First-principles data

compound; symmetry; case; theory; remark; result; expt.
FeB; Cmcm; +2.4% biaxial strain in the (001) plane; AM05; -; "DOS within ~0.2 eV of EF 0.764 states/eV per atom; mean Fermi speed 2.783 10⁵ m/s; spin polarization near the Fermi level -43.07 %; highest spin moment of any atom 1.327 Bohr magnetons; energy difference ΔE with respect to the unstrained lattice 8.253 meV/atom; average in-plane normal stress (+ tensile, − compressive) 7.734 GPa"; unstrained FeB (Pnma): ordered moment 1.1 μB (for Fe, 4 K, magnetisation)
Ge₃SnC₄; Pm; -; PET-OMAD-S (machine-learned potential); without LO-TO splitting; ω_max(Γ) 1128 cm⁻¹; -
anatase TiO2; I41/amd; +0.8% biaxial strain in the (001) plane; GGA-PBEsol; -; strain component in the direction normal to (001) -1.186 %; -
GdSnS; P4/nmm; -; GGA-PBEsol; -; "C44 -0.74 GPa; highest spin moment of any atom 6.916 Bohr magnetons"; -
zirconium monosulfide; P4/nmm; -1% isotropic strain within the (001) plane; HSE; -; calculated band gap 0.00 eV; unstrained ZrS (NaCl type, Fm-3m): band gap 0 eV (a metal, no gap)
CoPd5GeSi2; Amm2; -; HSE; -; V/N 13.8 Å³ per atom; -
BaCu₂As₂; P4/mmm; -; HSE; -; V/N 21.2 Å³ per atom; -
HfPdSi; C2/m; -; r²SCAN; -; minimum Pd–neighbor distance d_min 2.438 angstrom; -
BaCaZnTe₃; Cmcm; +6.75% shear deformation between [001] and [100]; DD-PBE0; -; calculated band gap 2.13 eV; -
Zn2CoNi; C2/m; -; GGA-PBEsol; -; bulk modulus B0 164 GPa; -
Cs₂MgZnSTe₂; Cm; -; DSH+SOC; -; calculated band gap 3.64 eV; -
r-boron nitride; -; external pressure of 3 GPa; rev-vdW-DF2; -; calculated band gap 3.90 eV; BN (3-layer polytype, R3m) at ambient pressure: optical gap 5.95 eV (8 K, micro-photoluminescence)
Ti₅Ir; Cmmm; -; r²SCAN; -; V/N 16.2 Å³ per atom; -
RbK₂LaBr₆; R3; +1% isotropic strain within the (0001) plane; HSE06+BSE; doubtful; "ground-state direct-exciton binding energy 2.017 eV; energy of the first bright exciton 3.758 eV; n(589 nm) with excitonic effects 1.800"; -
Al6Si5; R-3c; -1.6% biaxial strain in the (0001) plane; HSE; -; "calculated minimum vertical band gap 1.300 eV; energy difference ΔE with respect to the unstrained lattice 5.368 meV/atom; average in-plane normal stress (+ tensile, − compressive) -2.847 GPa"; -
Si4SeS5O2; P1; -; r²SCAN+D3(BJ); doubtful: it includes the strain energy of another functional's geometry; ΔE_mix vs. C2 Si₂S₃O and C2 Si₂Se₃O 1.922 meV/atom; -